Crystal & Symmetry & Case & Method & Result & experiment \\
\hline
In4PAsSb2 & R3m & - & PBEsol & lattice parameter a 4.420 Å; unit-cell parameter c 43.46 Å; mass density 5.479 g/cm³; mean nearest-neighbor separation 2.653 Å; shortest bond length from In to its first coordination sphere 2.548 Å; maximum distance from In to its first-shell neighbors 2.824 Å & - \\
TaMoCo3Ni3 & Pm & -1.5% biaxial strain in the (001) plane & PBE & lattice parameter a 5.017 Å; b lattice parameter 4.094 Å; unit-cell parameter c 5.168 Å; mass density 11.19 g/cm³; mean nearest-neighbor separation 2.472 Å; shortest bond length from Mo to its first coordination sphere 2.500 Å & - \\
MnNiF4 & Cmmm, #65 & (001) in-plane biaxial strain of +1% & PBEsol & lattice parameter a 6.739 Å; b lattice parameter 6.790 Å; unit-cell parameter c 3.117 Å; mass density 4.416 g/cm³; mean nearest-neighbor separation 2.028 Å; shortest bond length from Ni to its first coordination sphere 2.012 Å & - \\
Hf4AlN3 & P63/mmc, #194 & - & PBEsol & lattice parameter a 3.165 Å; unit-cell parameter c 24.59 Å; mass density 12.19 g/cm³; mean nearest-neighbor separation 2.313 Å & - \\
TiNi6Al & P4/mmm, #123 & - & PBE & lattice parameter a 3.601 Å; unit-cell parameter c 7.116 Å; mass density 7.686 g/cm³; mean nearest-neighbor separation 2.525 Å & - \\
tetragonal barium titanium oxide & P4mm, #99 & -4.5% uniaxial strain parallel to [001] & PBE & lattice parameter a 4.037 Å; unit-cell parameter c 4.037 Å; mass density 5.885 g/cm³; mean nearest-neighbor separation 2.110 Å; shortest bond length from O to its first coordination sphere 1.848 Å; maximum distance from O to its first-shell neighbors 2.022 Å & unstrained BaTiO3 (perovskite, P4mm): density = 6 g/cm³ (approximate); unstrained BaTiO3 (tetragonal, P4mm): a = 3.994, c = 4.038 Å (phase stable 263-397 K) \\
trigonal tellurium & - & at p = 1.5 GPa & PBE+D3(BJ) & lattice parameter a 4.228 Å; unit-cell parameter c 5.974 Å; mass density 6.875 g/cm³; mean nearest-neighbor separation 2.921 Å; shortest bond length from Te to its first coordination sphere 2.921 Å; maximum distance from Te to its first-shell neighbors 2.921 Å & Te (hexagonal-rhombohedral, metallic, P3121) at ambient pressure: density = 6.24 g/cm³; Te (trigonal, P3121) at ambient pressure: a = 4.457, c = 5.929 Å (300 K) \\
TlGeVO5 & C2/c, #15 & - & PBE+U & lattice parameter a 6.932 Å; b lattice parameter 9.099 Å; unit-cell parameter c 7.275 Å; conventional-cell β 114.6 degrees & - \\
Lu2V17C3 & R-3m, #166 & - & PBE & lattice parameter a 8.939 Å; unit-cell parameter c 13.42 Å & - \\
layered perovskite KLaTiO4 & - & - & r²SCAN & lattice parameter a 3.839 Å; unit-cell parameter c 13.49 Å; mass density 4.841 g/cm³; mean nearest-neighbor separation 2.121 Å; shortest bond length from La to its first coordination sphere 2.347 Å; maximum distance from La to its first-shell neighbors 2.758 Å & a = 3.842, c = 13.47 Å (298 K, X-ray powder diffraction) \\
ordered Ga0.5Al0.5P & P3m1, #156 & P3m1-ordered, unlike-pair fraction 38% & PBE & lattice parameter a 3.884 Å; unit-cell parameter c 25.55 Å; mass density 3.157 g/cm³; mean nearest-neighbor separation 2.381 Å & - \\
RhCo3Ni4Al8 & P4/mmm, #123 & +1.2% uniaxial strain parallel to [001] & LDA & lattice parameter a 2.817 Å; unit-cell parameter c 23.04 Å; mass density 6.634 g/cm³; mean nearest-neighbor separation 2.448 Å; shortest bond length from Ni to its first coordination sphere 2.455 Å; maximum distance from Ni to its first-shell neighbors 2.829 Å & - \\
Zn4Ga2O7 & P63/mmc, #194 & - & PBEsol & lattice parameter a 3.197 Å; unit-cell parameter c 32.88 Å; mass density 5.855 g/cm³; mean nearest-neighbor separation 1.954 Å & - \\
ordered Mg0.5Zn0.5O & P3m1, #156 & -0.8% uniaxial strain parallel to [0001] & PBE & lattice parameter a 3.306 Å; unit-cell parameter c 15.52 Å; mass density 4.126 g/cm³; mean nearest-neighbor separation 1.995 Å; shortest bond length from Zn to its first coordination sphere 2.001 Å; maximum distance from Zn to its first-shell neighbors 2.019 Å & - \\
AlBNP & P3m1, #156 & - & rev-vdW-DF2 & lattice parameter a 2.585 Å; unit-cell parameter c 9.109 Å; mass density 2.607 g/cm³; mean nearest-neighbor separation 2.039 Å & - \\
enargite Cu3AsS4 & - & (001) in-plane biaxial strain of +1.5% & PBEsol & lattice parameter a 7.443 Å; b lattice parameter 6.458 Å; unit-cell parameter c 6.035 Å; mass density 4.509 g/cm³; mean nearest-neighbor separation 2.262 Å; shortest bond length from Cu to its first coordination sphere 2.259 Å & Cu3AsS4 (Pmn21): a = 7.413, b = 6.44, c = 6.158 Å (diffraction, on the paper's own axes); unstrained Cu3AsS4 (enargite, Pmn21): density = 4.45 g/cm³ (natural mineral) \\
InGaO3 & R32, #155 & (0001) in-plane biaxial strain of -2.25% & PBE & lattice parameter a 5.224 Å; unit-cell parameter c 14.41 Å; mass density 6.801 g/cm³; mean nearest-neighbor separation 2.038 Å; shortest bond length from O to its first coordination sphere 1.984 Å; maximum distance from O to its first-shell neighbors 2.093 Å & - \\
MnFe2CoNi8 & P4/mmm, #123 & -4.5% uniaxial strain parallel to [001] & PBE & lattice parameter a 3.608 Å; unit-cell parameter c 10.21 Å; mass density 8.679 g/cm³; mean nearest-neighbor separation 2.469 Å; shortest bond length from Fe to its first coordination sphere 2.462 Å; maximum distance from Fe to its first-shell neighbors 2.552 Å & - \\
Hf3Zr3Al6C10 & P-3m1, #164 & -3% uniaxial strain parallel to [0001] & PBEsol & lattice parameter a 3.343 Å; unit-cell parameter c 26.57 Å; mass density 7.044 g/cm³; mean nearest-neighbor separation 2.119 Å; shortest bond length from Al to its first coordination sphere 1.931 Å; maximum distance from Al to its first-shell neighbors 2.048 Å & - \\
SbMnO3 & I4mm, #107 & - & rev-vdW-DF2 & lattice parameter a 5.159 Å; unit-cell parameter c 9.257 Å; mass density 6.056 g/cm³; mean nearest-neighbor separation 1.985 Å & - \\
ordered Hf0.5Zr0.5N & P4/mmm, #123 & - & PBEsol & lattice parameter a 3.197 Å; unit-cell parameter c 4.526 Å; mass density 10.69 g/cm³; mean nearest-neighbor separation 2.260 Å & - \\
ordered Hf0.5Ti0.5S2 & Cmmm, #65 & (001) in-plane biaxial strain of +3% & PBE & lattice parameter a 8.698 Å; b lattice parameter 8.775 Å; unit-cell parameter c 3.498 Å; mass density 4.411 g/cm³; mean nearest-neighbor separation 2.452 Å; shortest bond length from Ti to its first coordination sphere 2.407 Å & - \\
Y3Ge6N11 & P4bm, #100 & - & PBEsol & lattice parameter a 10.23 Å; unit-cell parameter c 5.097 Å; mass density 5.331 g/cm³; mean nearest-neighbor separation 1.902 Å; shortest bond length from N to its first coordination sphere 1.779 Å; maximum distance from N to its first-shell neighbors 1.866 Å & - \\
HfZr2Ti2N5 & C2/m, #12 & (001) in-plane biaxial strain of -1% & PBE & lattice parameter a 9.865 Å; b lattice parameter 4.429 Å; unit-cell parameter c 7.047 Å; mass density 7.965 g/cm³; mean nearest-neighbor separation 2.181 Å; shortest bond length from N to its first coordination sphere 2.157 Å & - \\
BaCuZrO4 & I4mm & at 4 GPa & PBEsol & lattice parameter a 3.771 Å; unit-cell parameter c 12.75 Å; mass density 6.522 g/cm³; mean nearest-neighbor separation 2.074 Å; shortest bond length from O to its first coordination sphere 1.885 Å; maximum distance from O to its first-shell neighbors 2.103 Å & - \\
Li8Ni2Ge3 & R-3c, #167 & - & PBE & lattice parameter a 7.224 Å; unit-cell parameter c 24.41 Å & - \\
Ba2TiRuO6 & P4/mmm, #123 & (001) in-plane biaxial strain of -1.5% & PBEsol & lattice parameter a 3.903 Å; unit-cell parameter c 8.076 Å; mass density 7.012 g/cm³; mean nearest-neighbor separation 2.122 Å; shortest bond length from Ti to its first coordination sphere 1.952 Å; maximum distance from Ti to its first-shell neighbors 1.993 Å & - \\
HfMn2Pd9 & R-3m, #166 & - & PBE & lattice parameter a 5.636 Å; unit-cell parameter c 20.33 Å & - \\
HfNb2N3 & I4/mmm, #139 & +1% uniaxial strain parallel to [001] & PBEsol & lattice parameter a 3.117 Å; unit-cell parameter c 13.47 Å; mass density 10.31 g/cm³; mean nearest-neighbor separation 2.184 Å; shortest bond length from N to its first coordination sphere 2.178 Å; maximum distance from N to its first-shell neighbors 2.378 Å & - \\
ordered Hf0.75Zr0.25O2 & Amm2, #38 & - & PBEsol & lattice parameter a 3.561 Å; b lattice parameter 7.120 Å; unit-cell parameter c 10.28 Å; mass density 9.611 g/cm³; mean nearest-neighbor separation 2.061 Å; shortest bond length from Zr to its first coordination sphere 2.071 Å & - \\
BaClI & F-43m & - & PBEsol & lattice parameter a 7.798 Å; mass density 4.198 g/cm³; mean nearest-neighbor separation 3.377 Å & BaClI (Pnma): density = 4.6 g/cm³ (Eu-doped) \\
Sn2GeSiO8 & Cmm2, #35 & -4.5% uniaxial strain parallel to [001] & PBEsol & lattice parameter a 6.505 Å; b lattice parameter 6.536 Å; unit-cell parameter c 5.756 Å; mass density 6.326 g/cm³; mean nearest-neighbor separation 1.850 Å; shortest bond length from O to its first coordination sphere 1.766 Å & - \\